DFT results

Compound & Space group & System & lab value & Method & Remark & Result \\
\hline
SnZnPAs & Cc, No. 9 & - & - & PBE & - & lowest optical phonon at the zone centre (negative if imaginary) 69.00 cm⁻¹ \\
WZrHfN3 (010) & Imm2, No. 44 & 6.7 Å thick layer & - & PET-OMat-S (machine-learned potential) & - & surface energy 1.01 J/m2 \\
In3AsSb2 (10-10) & P-3m1, No. 164 & 3.5 Å thick layer & - & r2SCAN & doubtful: it includes the strain energy of another functional's geometry & surface energy 0.45 J/m2 \\
ordered In0.8Ga0.2Sb (100) & Imm2, No. 44 & 6.8 Å thick layer & - & PW91 & - & ionization potential 4.50 eV \\
polar orthorhombic ZrO2 (100) & - & 5.3 Å thick layer & ZrO2 (phase not stated): electron affinity 2.07 eV & r2SCAN0 & - & electron affinity 2.69 eV \\
InGa2N3 & Cm & - & - & PBE & - & hole mass (harmonic mean over directions) 0.236 m_e \\
Al2Ru (110) & I4/mmm, No. 139 & 17.8 Å thick layer & bulk Al2Ru (Fddd): band gap 0.3 eV (polycrystal, 95% dense, Arrhenius fit of resistivity above 500 K) & LDA & - & calculated band gap 0.00 eV \\
AlCrMo & I4mm, No. 107 & - & - & SevenNet-l3i5 (machine-learned potential) & - & lowest optical phonon at the zone centre (negative if imaginary) 163.6 cm⁻¹ \\